Calculations on a Zn atom occupying an In lattice site (Zn_In) in tetragonal Ba4In2O [I4_1/amd] (1 out of 8) with PBEsol yield a D(E) averaged from about 0.4 eV below to about 0.4 eV above EF of 0.486 states/eV per atom.

Calculations on monoclinic Mg3Pb5S7Se [Cm] with r2SCAN yield a computed max. energy gap near EF of 0.289 eV and a computed HOMO-LUMO gap of 0.289 eV.

Calculations on a neutral Ga vacancy (site 1 of 2) in Ba2Ga3Si [Fmmm] (24-atom cell) with SCAN+rVV10 yield a D(E) averaged from about 0.4 eV below to about 0.4 eV above EF of 0.536 states/eV per atom.

Calculations on trigonal Cs2S3TeY2 [P3m1] with r2SCAN yield a computed max. energy gap near EF of 1.303 eV and a computed HOMO-LUMO gap of 1.303 eV.

With HSE06, we obtain for AuCu2Zn [F222] an atomic volume of 14.0 Å3/atom.

With PBEsol, we obtain for a tetragonal Al5Cu4Ni(101) slab [P4/mmm] (8.7 Å slab) (remark: doubtful) a D(E) averaged from about 0.2 eV below to about 0.2 eV above EF of 0.288 states/eV per atom.

When bulk UO3 (P21) is measured, the band gap is 2.17 eV (experimental value quoted from Idriss). Calculations on a η-uranium trioxide(100) slab (5.2 Å slab) with r2SCAN yield a computed minimum direct band gap of 2.337 eV.

With MS-B86bl, we obtain for a (11-20) film of HgZnS2 (about 8 Å thick (on the ordered crystal's own axes), with Se for the outermost S) an ionization potential (IP) of 5.66 eV.

With PBEsol, we obtain for CaAg5F8 [I-4] a cell length a of 7.023 angstrom and a lattice constant c of 7.972 angstrom.

Calculations on a thin film exposing the (001) face of AlBiO3 (around 10 Å in thickness, indices relative to the ordered structure's axes, outermost Bi exchanged for Ga) with mBEEF yield an ionization potential (IP) of 5.54 eV.

Calculations on a tetragonal Fe2ScV(110) slab [P4/mmm] (10.3 Å slab) with vdW-DF3-opt2 yield a surface energy per unit area of 2.34 J m-2.

With OFR2, we obtain for a Pd atom occupying a Sn lattice site (Pd_Sn) in A15 SnV3 [Pm-3n] (1 out of 8) (remark: doubtful: it includes the strain energy of another functional's geometry) a ΔE_sub of 0.15 eV.

Calculations on a rhombohedral Co3Ni(11-20) slab [R-3m] (6.1 Å slab) with r²SCAN+rVV10 yield a magnetic moment per atom of 1.60 μB per atom.

With r2SCAN, we obtain for a F atom occupying a N lattice site (F_N) (site 1 of 3) in monoclinic N5Zr6 [C2/m] (1 out of 15) a D(E) averaged from about 0.4 eV below to about 0.4 eV above EF of 0.360 states/eV per atom.

With N12, we obtain for a Ta atom occupying an In lattice site (Ta_In) in tetragonal copper indium telluride [I-42d] (1 out of 8) a computed HOMO-LUMO gap of 0.000 eV.

With optPBE-vdW, we obtain for a (100) film of SrMnSi (about 10 Å thick (on the ordered crystal's own axes)) a workfunction of 3.31 eV.

With r²SCAN+SOC, we obtain for a Heusler Pd2ScSn(110) slab (9.2 Å slab) a D(E) averaged from about 0.2 eV below to about 0.2 eV above EF of 0.611 states/eV per atom.

Calculations on a trigonal Ag2AuLa6(10-10) slab [P-3m1] (9.4 Å slab) with MS1 yield a workfunction of 2.85 eV.

With r2SCAN, we obtain for tetragonal AgBa2NRh [P4/mmm] a B0 of 60 GPa.

With r2SCAN, we obtain for the (001) surface of MgYRh [Pnma] (12.7 Å film) a surface energy per unit area of 1.26 J m-2.

With r2SCAN, we obtain for an In atom occupying a Co lattice site (In_Co) (site 1 of 2) in monoclinic Cl2Co3O10Se4 [C2/m] (1 out of 6) (remark: doubtful) a computed max. energy gap near EF of 0.991 eV.

With HSE06, we obtain for a tetragonal Cu2GaGeLa(100) slab [P4/nmm] (6.3 Å slab) (remark: doubtful: it includes the strain energy of another functional's geometry) a surface energy per unit area of 1.35 J m-2.

With mBEEF, we obtain for a Cd atom occupying a Mg lattice site (Cd_Mg) in tetragonal BiIn9Mg2 [P4/mmm] (1 out of 4) (remark: doubtful: it includes the strain energy of another functional's geometry) a ΔE_sub of 0.45 eV.

With DD-r²SCANH, we obtain for a Hg atom occupying a Zn lattice site (Hg_Zn) (site 3 of 3) in trigonal CaO8Zn7 [P3m1] (14.3% Hg substitution) a computed max. energy gap near EF of 2.511 eV and a computed HOMO-LUMO gap of 2.511 eV.